DFT results

## ZrTiO4 [R-3m], under an applied pressure of 5 GPa
LDA results
calculated band-gap energy: 1.7 eV
observed: ZrTiO4 (alloy, Pbcn) at ambient pressure: band gap 3.65 eV (diffuse reflectance at room temperature)

## CuSnO2 [P4mm], -1.5% uniaxial strain along [100]
LDA results
calculated band-gap energy: 0.0 eV

## TiZr2SiO8 [Cmm2]
r²SCAN results
calculated band-gap energy: 2.6 eV

## Al4TeSe2S [P3m1], [1-100]–[0001] shear strain: +1.5%
r2SCAN+rVV10 results
calculated band-gap energy: 1.0 eV

## Ti3Se4 [C2/m], [001]–[010] shear strain: +3%
PBEsol results
calculated band-gap energy: 0.0 eV
observed: unstrained Ti3Se4 (C2/m): band gap 0 eV (metallic, no gap)

## GaTlSeTe [C2]
HSE06@PBE results
calculated band-gap energy: 0.6 eV

## zinc-blende AlAs [F-43m], -0.75% uniaxial strain along [111]
HSE06@PBE results
calculated band-gap energy: 2.0 eV
observed: unstrained AlAs (F-43m): band gap 2.16 eV (approximate)

## cubic PbZrO3 [Pm-3m], at 12 GPa
PBEsol results
calculated band-gap energy: 2.3 eV

## WMo3Te8 [Pmm2], +0.8% biaxial strain in the (010) plane
rev-vdW-DF2 results
calculated band-gap energy: 0.7 eV

## CoAsO3 [R3c]
PBEsol results
remark: doubtful
calculated band-gap energy: 0.0 eV

## YInAlGaO6 [R3], +0.5% biaxial strain in the (0001) plane
RPBE results
calculated band-gap energy: 2.9 eV

## MoWS4, sheet
HSE06 results
remark: doubtful: the k-points may have missed a band edge, or a crossing of bands
calculated band-gap energy: 0.3 eV

## GaIn4P2As3 [R3m], (11-20)-plane biaxial strain: +1%, cell clamped out of plane
LDA results
calculated band-gap energy: 0.0 eV

## Al2InP3 [P3m1]
GW (G0W0 from LDA) results
calculated band-gap energy: 1.9 eV

## InSc2N3 [P-3m1], cell parameters taken from Sc2GaN3
GW (G0W0 from PBE) results
calculated band-gap energy: 1.9 eV

## Ta2NbN3 [Imm2], Imm2 order with 42% unlike pairs
PBEsol results
calculated band-gap energy: 0.0 eV

## cubic Laves phase Au2Na, under an applied pressure of 10 GPa
SCAN results
calculated band-gap energy: 0.0 eV

## AgCuIn4 [I422]
vdW-DF-C09 results
calculated band-gap energy: 0.0 eV

## AlGa3As4 [I-42m], +1% biaxial strain parallel to (100)
PBEsol results
calculated band-gap energy: 0.6 eV
observed: Ga0.75Al0.25As (alloy, F-43m): band gap 1.81 eV (film, 300 K, direct, reflectivity)

## ReSSe [P63mc], under an applied pressure of 4 GPa
rev-vdW-DF2 results
calculated band-gap energy: 0.0 eV
observed: ReSSe (alloy, P-1) at ambient pressure: optical gap 1.39 eV (exciton peak in optical absorption)

## Ta2O5 [Pmm2], +3% shear strain between [100] and [001]
PBE results
calculated band-gap energy: 1.9 eV
observed: unstrained Ta2O5 (phase not stated): band gap 4.0 eV (approximate)

## Al3P2As [P3m1], under uniaxial strain of +0.75% in the [0001] direction
GW (G0W0 from PBE) results
calculated band-gap energy: 1.9 eV

## HfZrSe4, sheet, +1.6% biaxial strain in its plane
PBE results
calculated band-gap energy: 0.7 eV

## SnRe2TaSe3S5 [P3m1]
rVV10 results
calculated band-gap energy: 0.0 eV

## 2H-tin disulfide, under uniaxial strain of -1% in the [1-100] direction
PBEsol+D3 results
calculated band-gap energy: 0.9 eV
observed: unstrained SnS2 (CdI2 type, P-3m1): band gap 2.22 eV (single crystal, 300 K, indirect, allowed transitions, optical absorption)

## B2 ZnAu, -1.2% biaxial strain parallel to (001)
PBEsol results
calculated band-gap energy: 0.0 eV
observed: unstrained ZnAu (CsCl type, Pm-3m): band gap 0 eV (a metal, no gap)

## BaPbSn2O6 [I4mm], on the lattice of BaPbTi2O6
PBE+U results
calculated band-gap energy: 1.8 eV

## Hf8C3N3 [Cm], Cm atomic arrangement with 67% mixed pairs
PBEsol results
calculated band-gap energy: 0.0 eV

## Al5BN6 [P3m1], under an applied pressure of 5 GPa
PBE0@PBE results
calculated band-gap energy: 6.5 eV

## K5AuAs2 [P63/mmc], -0.8% biaxial strain in the (10-10) plane
PBE+D4 results
calculated band-gap energy: 0.5 eV

## MoWN2 [P3m1], (0001)-plane biaxial strain: -3%, cell clamped out of plane
PBE results
calculated band-gap energy: 0.0 eV

## A15 PtNb3, (001)-plane biaxial strain: +2%, cell clamped out of plane
PBEsol results
calculated band-gap energy: 0.0 eV
observed: unstrained PtNb3 (A15, Pm-3n): band gap 0 eV (a metal, no gap)